At the DFT (PBEsol) level, In4BP5 (No. 160) shows a density of states within about 0.2 eV of the Fermi level of 0.035 states/eV per atom.
At the DFT (PBEsol) level, Mo3Nb6Zr2Hf (No. 65) shows a bulk modulus of 164 GPa.
At the PET-OMat-S (machine-learned potential) level, layered hexagonal MoMgN2 (+0.8% equibiaxial strain in (11-20)) shows a lowest optical phonon at the zone centre (negative if imaginary) of 108.5 cm⁻¹, a mean lattice thermal conductivity at 300 K of 44.52 W/(m K), a lattice thermal conductivity across the c axis at 300 K of 56.27 W/(m K), a lattice thermal conductivity along the c axis at 300 K of 21.01 W/(m K) and a mean lattice thermal conductivity at 300 K with a single isotope of each element of 52.65 W/(m K).
According to OFR2, Au4YMg3 (No. 123) has a density of states within about 0.2 eV of the Fermi level of 0.411 states/eV per atom.
According to DFT (PBEsol), CdK2Te2 (No. 72) (remark: without LO-TO splitting) has a top optical phonon of 160 cm-1.
According to r²SCAN+D3(BJ), TiAl3-type Pt3V (-0.75% strain applied along the [110] axis) has a net moment of 0.25 μB/atom. Measurements on unstrained Pt3V (I4/mmm) find a saturation moment per atom of 0.025 μB (4.2 K, high-field magnetization to 150 kOe).
According to DFT (r2SCAN), ordered Mg0.25Zn0.75Te (No. 215) (-3% equibiaxial strain in (110)) has a lowest optical phonon at the zone centre (negative if imaginary) of 51.31 cm⁻¹, a mean electronic relative permittivity of 7.062 and a long-wavelength refractive index (mean over directions) of 2.657.
At the rigid-ion Morse (force field) level, ordered Sn0.75Ge0.25O2 (No. 71) shows a volume of 11.3 Å³/atom.
At the hybrid DFT (HSE06) level, Sr3V2O8 (R-3m) shows a calculated band gap of 5.29 eV. Measurements on it find a band gap of 3.75 eV (powder, UV-vis diffuse reflectance).
At the hybrid DFT (HSE06) level, Sn4AuPd (No. 123) shows a density of states within about 0.2 eV of the Fermi level of 0.359 states/eV per atom.
At the DFT (r2SCAN) level, Hg2SnMgS4 (No. 8) (remark: without LO-TO splitting) shows a top optical phonon of 319 cm-1.
According to MACE-MPA-0 (machine-learned potential), strontium orthosilicate (No. 11) (remark: without LO-TO splitting) has a top optical phonon of 873 cm-1.
At the PBE0 level, GaZn3ScSe6 (No. 160) shows a calculated smallest direct gap of 0.891 eV.
At the evGW0@r²SCAN level, ZrSnO4 (P-421m) (2 + 2 superlattice) shows a calculated band gap of 4.74 eV.
According to hybrid DFT (HSE06), Na2LiAs (P63/mmc) has an energy of formation of -0.59 eV/atom.
According to optB88-vdW, ZnHgMg2Te4 (No. 115) has a volume of 33.1 Å³/atom.
According to HSEsol, HfKF5 (No. 71) has a calculated band gap of 8.85 eV.
According to PET-MAD-S 1.6 (machine-learned potential), Cu3Rb2KAsP (No. 160) has a bulk modulus of 30 GPa.
According to DFT (r2SCAN), gallium nitride (No. 136) (at p = 8 GPa) has a lattice constant a of 5.390 Å, a lattice constant c of 3.162 Å, a density of 6.053 g/cm³, a mean distance to the nearest neighbour of 1.894 Å, a shortest distance from Ga to its first shell of neighbours of 1.894 Å and a longest distance from Ga to its first shell of neighbours of 1.958 Å. Measurements on GaN (P63mc) at ambient pressure find a density of 6.1 g/cm³ (298 K).
At the Tersoff (force field) level, GeSi2 (P3m1) (-1.2% uniaxial strain along [0001]) shows a volume of 20.7 Å³/atom.
According to hybrid DFT (HSE06), Lu2Pd2PBiO2 (No. 99) has a calculated band gap of 0.00 eV.
According to DFT (LDA), Cd4MgSe5 (I-4m2) has a volume of 27.2 Å³/atom.
According to PET-OMAD-S (machine-learned potential), mercuric sulfate (No. 31) has a bulk modulus of 65 GPa.
According to PBEsol+U+SOC, Bi2TmO4Br (No. 123) (+0.75% equibiaxial strain in (001)) has a net moment of 0.17 μB/atom.